Simulation summary

According to MACE-MPA-0 (machine-learned potential), CrZrHfN₃ (chromium zirconium hafnium nitride) in I4mm, tetragonal has a ΔE_f of -1.32 eV atom⁻¹.
At the PBEsol level, Pd₂Ge (palladium germanide) in Pnma, orthorhombic shows a N(E) within ~0.4 eV of E_F of 0.223 states/eV per atom.
At the PBE level, Sn7Ge in P-43m (+0.75% biaxial strain in the (110) plane) shows a N(E) within ~0.2 eV of E_F of 0.099 states/eV per atom, a total energy per atom referenced to zero strain of 0.921 meV/atom and a direction-averaged in-plane stress σ_ip (positive for tension) of 0.564 GPa.
According to LDA, GeSi₄C₄Sn in Imm2, orthorhombic ((001) biaxial strain, ε = +1%) has an atomic volume of 12.9 A^3/atom.
According to PBE, HfNbO₄ (hafnium niobium oxide) in P-4m2, tetragonal (uniaxially strained by +1% along [001]) has a N(E) within ~0.2 eV of E_F of 0.650 states/eV per atom.
At the PBEsol level, LiCuGa₂S₄ (lithium copper gallium sulfide) in Ama2, orthorhombic shows an atomic volume of 18.8 A^3/atom.
According to PET-MAD-S 1.6 (machine-learned potential), AlBNP in Cm has an atomic volume of 11.9 A^3/atom.
According to PBE, GeCSi₂O₈ in C2, monoclinic has an electron band mass of 0.64 m_0.
At the HSEsol level, SrSnS₃ (strontium tin sulfide) in R3m, rhombohedral shows a calculated minimum direct energy gap of 0.746 eV.
At the revPBE level, MgGePBi in R3m, rhombohedral (remark: doubtful) shows a N(E) within ~0.2 eV of E_F of 0.393 states/eV per atom.
According to GFN1-xTB (tight binding), Ge₃Si₅ in Cm, monoclinic (uniaxially strained by +1.5% along [100]) has a calculated band gap of 0.29 eV.
At the LDA level, InAlP₂ (indium aluminum phosphide) in P-4m2, tetragonal ((001) biaxial strain, ε = +1.6%) shows a total energy per atom referenced to zero strain of 3.793 meV/atom and a direction-averaged in-plane stress σ_ip (positive for tension) of 1.681 GPa.
At the r²SCAN level, In₂O₃ (indium oxide) in Pbcn, orthorhombic ((001) biaxial strain, ε = +1%) (remark: doubtful) shows a hole effective mass (harmonic mean over directions) of 2.598 m_0.
According to PBE, HfSiO₄ in P-3m1, trigonal (at 1 gigapascals) has a calculated minimum direct energy gap of 3.879 eV.
At the PBE level, Ge₃SiO₈ in C2, monoclinic shows a hole effective mass (harmonic mean over directions) of 2.977 m_0.
At the r²SCAN level, intermetallic Cr₂Ga in I4/mmm, tetragonal shows an atomic volume of 12.2 A^3/atom.
At the WC level, WMoSi2C4 in P3m1 (P3m1 order with 30% unlike pairs) shows a N(E) within ~0.4 eV of E_F of 0.391 states/eV per atom.
At the PBEsol level, ScAl₂InO₆ (scandium aluminum indium oxide) in R3, rhombohedral (remark: doubtful) shows a hole effective mass (harmonic mean over directions) of 4.762 m_0.
According to PBE, GaAl5P5Sb in Cm has a mean distance between the antimony site and the 4 closest atoms of 2.601 Å.
According to r²SCAN, β-Ti3Au in Pm-3n (-0.8% biaxial strain in the (001) plane) (remark: without LO-TO splitting) has a highest-frequency Γ mode without LO–TO splitting of 320 cm^-1.
According to PBEsol, MnFe2Ni in C2/m (+1% biaxial strain in the (001) plane) (remark: doubtful) has a distance from nickel to the furthest atom in its first coordination sphere of 2.477 Å and a strain component in the direction normal to (001) of -0.718 %.
At the GW (G₀W₀@PBE) level, zinc-blende BP in F-43m shows a calculated minimum direct energy gap of 4.271 eV. In experiments on BP (F-43m), the smallest direct gap is 4.25 eV (film, photo- and electroreflectance).
According to PBE+D3(BJ), Ga₄Se₃S in R3m, rhombohedral ((0001) biaxial strain, ε = -1.6%) has a strain component in the direction normal to (0001) of 0.941 %.
According to MACE-MPA-0 (machine-learned potential), Ag₂MgSiO₄ in I-4, tetragonal has a frequency of the lowest Γ-point optical mode (negative values denote imaginary frequencies) of 21.73 cm^-1.